First-principles data

| compound | symmetry | observed | theory | volume [Å³ per atom] |
|---|---|---|---|---|
| Tl | P63/mmc | volume 28.57 Å³/atom (297 K, diffraction) | revPBE | 33.0 |